[HSE06] CeLuPaO₆ [Cmcm]: calculated smallest direct band-gap energy E_g,dir = 3.54 eV, ρ = 9.35 g/cm^3
[HSE06] ThGe₂O₆ [P-31m]: calculated smallest direct band-gap energy E_g,dir = 6.48 eV
[HSE06] K₂TlTaS₄ [I-42m]: calculated smallest direct band-gap energy E_g,dir = 3.47 eV
[HSE06] BaZrTeO₆ [P-6c2]: calculated smallest direct band-gap energy E_g,dir = 4.35 eV
[HSE06] LiBO₂ [P2₁/c]: calculated smallest direct band-gap energy E_g,dir = 7.46 eV [lab value: optical gap = 7.56 eV (vacuum-UV transmission cutoff)]
[HSE06] Cd(OH)₂ [Pna2₁]: calculated smallest direct band-gap energy E_g,dir = 3.39 eV
[r2SCAN+rVV10] Cs₂SeCl₆ [Fm-3m]: calculated smallest direct band-gap energy E_g,dir = 2.91 eV
[r2SCAN] LaCrSe₂Cl [Cmcm]: calculated smallest direct band-gap energy E_g,dir = 0.76 eV
[r2SCAN] BaCu3O4 [Cmmm]: calculated smallest direct band-gap energy E_g,dir = 1.05 eV
[r2SCANh] double perovskite LiBa₂ReO₆: calculated smallest direct band-gap energy E_g,dir = 3.16 eV, calculated E_gap with SO coupling = 3.08 eV, ρ = 7.03 g/cm^3, decomposition energy ΔE_d (compound minus competing phases) = -89 meV atom⁻¹
[r2SCAN+U] Rb₂CoI₄ [Fd-3m]: calculated smallest direct band-gap energy E_g,dir = 2.73 eV
[HSE06] PbSnBr₄ [Pmc2₁]: calculated smallest direct band-gap energy E_g,dir = 3.70 eV
[r2SCANh] defect chalcopyrite HgGa₂S₄: calculated smallest direct band-gap energy E_g,dir = 2.67 eV, ρ = 4.88 g/cm^3, decomposition energy ΔE_d (compound minus competing phases) = -30 meV atom⁻¹ [lab value: smallest direct gap = 2.85 eV (single crystal, 300 K, approximate, onset of direct transitions, Schottky barrier photosensitivity spectrum), density = 4.95 g/cm³ (chalcopyrite type)]
[HSEsol] Na₂ZnSnS₄ [I-4]: calculated smallest direct band-gap energy E_g,dir = 3.13 eV, calculated E_gap with SO coupling = 3.13 eV, ρ = 3.08 g/cm^3, decomposition energy ΔE_d (compound minus competing phases) = 29 meV atom⁻¹ [lab value: band gap = 3.1 eV (tetragonal)]
[r2SCAN+rVV10] LuAlCl₆ [R3]: calculated smallest direct band-gap energy E_g,dir = 5.44 eV
[r2SCAN] Na₃VO₄·3H₂O [R3]: calculated smallest direct band-gap energy E_g,dir = 4.45 eV